La12Pb3Al (P4/mmm) / PET-MAD-S 1.6 (machine-learned potential) (remark: without LO-TO splitting) / top optical phonon 199 cm⁻¹
NbFeAs (P-62m) / r2SCAN meta-GGA (remark: not the ground state; doubtful: it relaxed to a cell whose proportions differ from the given one's by over 8%; without LO-TO splitting) / top optical phonon 287 cm⁻¹
HgZn₃S₃Te (No. 160) / Stillinger-Weber (force field) (remark: without LO-TO splitting) / top optical phonon 452 cm⁻¹
Ag-Sn-Bi compound AgSn₂Bi (No. 11) / PET-OMat-S (machine-learned potential) (remark: without LO-TO splitting) / top optical phonon 111 cm⁻¹
HgZn₃Se₃Te (No. 156) / PET-OMat-S (machine-learned potential) (remark: without LO-TO splitting) / top optical phonon 209 cm⁻¹
rhombohedral BaTiO3 (R3m) / DFT (PBEsol) (remark: without LO-TO splitting) / top optical phonon 518 cm⁻¹ [expt.: highest zone-centre phonon = 522 cm⁻¹ (single crystal, Raman scattering)]
Ti-Ni-Al compound Ti₅Ni₆Al (No. 71) / DFT (PBEsol) (remark: without LO-TO splitting) / top optical phonon 363 cm⁻¹
Hf-Rh-Sn compound Hf₆RhSn₂ (No. 189) / SevenNet-0 (machine-learned potential) (remark: without LO-TO splitting) / top optical phonon 143 cm⁻¹
ZnPd2In (P63/mmc) / GAM (remark: without LO-TO splitting) / top optical phonon 189 cm⁻¹
hafnium zirconium silicide (HfZrSi₂) (No. 123) / r2SCAN meta-GGA (remark: without LO-TO splitting) / top optical phonon 355 cm⁻¹
C9H5F3MoO3 (P1) / r2SCAN+D3(BJ) (remark: without LO-TO splitting) / top optical phonon 3270 cm⁻¹ [expt.: highest zone-centre phonon = 3126 cm⁻¹ (ATR infrared spectroscopy)]
Pb2ZrTaO6 (Fm-3m) / SevenNet-l3i5 (machine-learned potential) (remark: without LO-TO splitting) / top optical phonon 754 cm⁻¹
SnSi₅C₆ (No. 115) / GFN1-xTB (tight binding) (remark: without LO-TO splitting) / top optical phonon 793 cm⁻¹
scheelite-type KTcO4 (I41/a) / DFT (PBEsol) (remark: without LO-TO splitting) / top optical phonon 922 cm⁻¹
CClN (No. 59), at p = 1.5 GPa / PBEsol+D3(BJ) (remark: without LO-TO splitting) / top optical phonon 2220 cm⁻¹ [expt.: CClN (Pmmn) at ambient pressure: highest zone-centre phonon = 2210 cm⁻¹ (polycrystal, 78 K, Raman)]
BeCu3O4 (P-43m) / N12 (remark: without LO-TO splitting) / top optical phonon 763 cm⁻¹
VWAs2 (Pmc21) / DFT (PBEsol) (remark: without LO-TO splitting) / top optical phonon 328 cm⁻¹
calcium gold copper arsenide (Ca₂AuCu₄As₃) (No. 115) / PET-OMAD-S (machine-learned potential) (remark: without LO-TO splitting) / top optical phonon 264 cm⁻¹
MgNbFeAl (F-43m) / N12 (remark: without LO-TO splitting) / top optical phonon 394 cm⁻¹
barium nitride (Ba₃N) (No. 67) / HSE06 hybrid DFT (remark: without LO-TO splitting) / top optical phonon 421 cm⁻¹
Ca2Ir4InSi3 (P-4m2) / DFT (PBEsol) (remark: without LO-TO splitting) / top optical phonon 460 cm⁻¹
YCoFeGe2 (I-4m2) / MACE-MPA-0 (machine-learned potential) (remark: without LO-TO splitting) / top optical phonon 276 cm⁻¹
Cs₂CAs₂ (No. 139) / PET-MAD-S 1.6 (machine-learned potential) (remark: without LO-TO splitting) / top optical phonon 1088 cm⁻¹
lanthanum aluminum selenide (LaAlSe₃) (No. 167) / PBEsol+D3 (remark: without LO-TO splitting) / top optical phonon 322 cm⁻¹